{"formula": "Chevrel-phase Mo3Se4", "case": "W_Mo, substituted fraction x = 1/12", "xc": "MS0", "remark": "doubtful: it includes the strain energy of another functional's geometry", "energy of substitution [eV]": 0.46}
{"formula": "orthorhombic PdSc", "sg": "No. 63", "xc": "DFT (r2SCAN)", "ΔHf [eV per atom]": -0.90, "expt.": "PdSc (Pm-3m): formation enthalpy = -178.6 kJ/mol, or -0.9255 eV/atom (powder, direct synthesis calorimetry)"}
{"formula": "orthorhombic S4SnTe", "sg": "No. 31", "case": "In_Te, substituted fraction x = 1/4", "xc": "DFT (LDA)", "remark": "doubtful: it includes the strain energy of another functional's geometry", "energy of substitution [eV]": -1.30}
{"formula": "gamma-GaSe", "sg": "R3m", "case": "Ca substituting for Ga (site 1 of 2), 1 in 14", "xc": "HSE06+D3(BJ)", "remark": "doubtful: it includes the strain energy of another functional's geometry", "energy of substitution [eV]": -0.65}
{"formula": "cubic CIn2Ni6", "sg": "No. 225", "xc": "DFT-PBEsol", "mean density of states in a window of roughly ±0.4 eV centred on EF [states/eV per atom]": 0.528}
{"formula": "K2MnCl4Br2", "sg": "I4/mmm", "case": "(101) surface, 11.3 Å film", "xc": "HISS", "remark": "doubtful: it includes the strain energy of another functional's geometry", "γ_surf [J/m^2]": 0.06}
{"formula": "monoclinic MoN2Ti3", "sg": "No. 12", "xc": "HSEsol", "calculated energy gap [eV]": 0.00}
{"formula": "CoAg2Al2", "sg": "R3m", "xc": "DFT (r2SCAN)", "lattice constant a [Å]": 2.827, "lattice parameter c [Å]": 32.87, "crystallographic density Dx [g/cc]": 7.197, "nearest-neighbor distance averaged over all atoms [Å]": 2.661, "separation of the closest pair of atoms [Å]": 2.470}
{"formula": "cubic Au3Cu", "sg": "No. 221", "case": "Sc_Au, substituted fraction x = 1/24", "xc": "N12", "remark": "doubtful: it includes the strain energy of another functional's geometry", "energy of substitution [eV]": -1.54}
{"formula": "monoclinic Ca2Cu3Ga2", "sg": "No. 12", "case": "Sn_Ga, substituted fraction x = 1/8", "xc": "r2SCAN+SOC", "mean density of states in a window of roughly ±0.4 eV centred on EF [states/eV per atom]": 0.417}
{"formula": "wurtzite MgTe", "sg": "No. 186", "xc": "DFT (r2SCAN)", "calculated largest gap near EF [eV]": 3.154, "calculated energy separation between the highest filled and lowest empty states [eV]": 3.154, "expt.": "band gap = 3.49 eV (β, wurtzite, direct)"}
{"formula": "rhombohedral HgO2Sr", "sg": "No. 166", "case": "neutral V_Sr, 28-atom simulation cell, with respect to the elemental phases", "xc": "MACE-MPA-0+D3(BJ) (machine-learned potential)", "formation energy [eV]": 8.08}
{"formula": "rhombohedral AsMg2Ni3", "sg": "No. 166", "xc": "revTPSS", "mean density of states in a window of roughly ±0.4 eV centred on EF [states/eV per atom]": 0.493}
{"formula": "cubic AlCuNiTi(110) surface", "sg": "No. 216", "case": "4.2 Å thick layer", "xc": "DFT (r2SCAN)", "γ_surf [J/m^2]": 1.98}
{"formula": "trigonal C2N3Nb3V2", "sg": "No. 156", "case": "Ta_Nb (site 1 of 3), substituted fraction x = 1/12", "xc": "DFT-PBEsol", "mean density of states in a window of roughly ±0.4 eV centred on EF [states/eV per atom]": 0.517}
{"formula": "cubic CoGeSn(110) surface", "sg": "No. 216", "case": "10.4 Å thick layer", "xc": "DFT-PBEsol", "γ_surf [J/m^2]": 1.12}
{"formula": "hexagonal AgAu6Sn", "sg": "No. 187", "xc": "SOGGA11", "mean density of states in a window of roughly ±0.4 eV centred on EF [states/eV per atom]": 0.285}
{"formula": "tetragonal Ba4Hf3O10", "sg": "No. 139", "case": "Pb_Ba (9-fold site), substituted fraction x = 1/8", "xc": "PET-OMAD-S+D3(BJ) (machine-learned potential)", "energy of substitution [eV]": 3.95}
{"formula": "orthorhombic ordered Hg0.5Zn0.5S(110) surface", "sg": "No. 31", "case": "10.6 Å thick layer", "xc": "DFT (LDA)", "E_vac − E_VBM [eV]": 6.04}
{"formula": "BiS2Sc", "case": "thin film exposing the (010) face, ~7 Å thick ({11-20} of the parent hexagonal lattice)", "xc": "vdW-DF-cx", "remark": "doubtful", "work function φ [eV]": 3.91}
{"formula": "orthorhombic AuCa4N2Sn(010) surface", "sg": "No. 38", "case": "5.2 Å thick layer", "xc": "r2SCAN+SOC", "mean density of states in a window of roughly ±0.2 eV centred on EF [states/eV per atom]": 0.321}
{"formula": "orthorhombic AlAsInSb(100) surface", "sg": "No. 31", "case": "10.8 Å thick layer", "xc": "DFT (LDA)", "calculated energy gap [eV]": 1.00}
{"formula": "rhombohedral CGeSi8", "sg": "No. 160", "case": "P_Si (site 1 of 8), substituted fraction x = 1/32", "xc": "HSE12s", "mean density of states in a window of roughly ±0.4 eV centred on EF [states/eV per atom]": 0.057}
{"formula": "Ge2PtS2Te2", "case": "neutral V_Ge in a sheet, 35-site supercell", "xc": "DFT (r2SCAN)", "total magnetic moment per cell [Bohr magnetons]": 0.000, "largest single-site spin moment (m_max) [Bohr magnetons]": 0.000}
{"formula": "tetragonal CGe2(110) surface", "sg": "No. 141", "case": "14.7 Å thick layer", "xc": "r2SCAN+rVV10", "remark": "doubtful: it includes the strain energy of another functional's geometry", "γ_surf [J/m^2]": 1.46}
{"formula": "tetragonal NbSbTi(100) surface", "sg": "No. 129", "case": "8.8 Å thick layer", "xc": "hybrid DFT (HSE06)", "work function φ [eV]": 3.76}
{"formula": "Co2PdSi2", "sg": "P4/mbm", "xc": "hybrid DFT (HSE06)", "calculated energy gap [eV]": 0.00}
{"formula": "EuRu2As2", "case": "(101) film, about 8 Å thick", "xc": "hybrid DFT (HSE06)", "work function φ [eV]": 4.74}
{"formula": "hexagonal Pd2Sc3Zn3", "sg": "No. 189", "xc": "DFT (r2SCAN)", "ΔHf [eV per atom]": -0.61}
{"formula": "tetragonal Ge3HfLa2Rh4", "sg": "No. 115", "case": "neutral V_Rh (site 2 of 3), 30-atom simulation cell, with respect to the elemental phases", "xc": "vdW-DF2", "remark": "doubtful: it includes the strain energy of another functional's geometry", "formation energy [eV]": 1.17}
{"formula": "SrFeSn3", "sg": "Fmm2", "xc": "DFT (LDA)", "total magnetic moment per atom [Bohr magnetons per atom]": 0.20}
{"formula": "tetragonal Sc6Se8Zr", "sg": "No. 139", "xc": "DFT (r2SCAN)", "lattice constant a [Å]": 7.677, "lattice parameter c [Å]": 10.86}